DFT results

pyrite-type ruthenium ditelluride was studied in PBE, where its polycrystalline longitudinal elastic wave velocity vl equals 4.972 km s⁻¹, its polycrystalline transverse sound velocity equals 2.968 km s⁻¹ and its θD from elastic constants equals 346.5 K. Within optB86b-vdW, a sheet of NbWMoS6 (remark: doubtful: it includes the strain energy of another functional's geometry) is found to have a heat of formation of -1.0 eV/atom. Within rVV10, CaTiO3 (Amm2) is found to have a theoretical bandgap of 2.3 eV. When CaTiO3 (Pnma) is measured, the band gap is 3.2 eV (powder, 295 K, UV-vis absorption). Within PBE, monoclinic InBSb₂ (Cm) is found to have an avg. NN distance at the B site (5 neighbors) of 2.487 Å. Within r2SCAN+D3(BJ), SbAlP2 (P-4m2) (on the lattice of GaAlP2) is found to have a DOS near EF (about ±0.2 eV) of 0.466 states/eV per atom and a mean Fermi speed of 5.992 10⁵ m/s. tetragonal SnTiS₄ (I4̄m2) (at 1.5 GPa) was studied in HSE06, where its theoretical bandgap equals 1.3 eV. V2W2CN3 (Pmm2) (+2% biaxial strain in the (001) plane) was studied in optB88-vdW, where its DOS near EF (about ±0.2 eV) equals 0.326 states/eV per atom, its strain energy equals 18.00 meV atom⁻¹ and its average in-plane stress (tensile positive) equals 14.58 GPa. antiperovskite GaCr₃N was studied in PBEsol, where its cell volume per atom equals 11 Å³/atom. Within mBJ, SnSiO4 (P63) is found to have a mh* (harmonic average over directions) of 4.133 m_0. trigonal ordered Sc₀.₅Al₀.₅N (P3m1) (+1.2% uniaxial strain along [11-20]) was studied in vdW-DF2, where its cell volume per atom equals 13 Å³/atom. β-elemental tin was studied in MACE-MPA-0 (machine-learned potential), where its elastic tensor component C44 equals 6.83 GPa and its VRH Poisson's ratio equals 0.378. In the lab, it shows a C44 of 21.9 GPa (tetragonal, single crystal, 288 K, adiabatic) and a Poisson's ratio of 0.33 (beta (white tin)). orthorhombic PtFe₃B₄ (Imm2) was studied in PBEsol, where its heat of formation equals -0.3 eV/atom.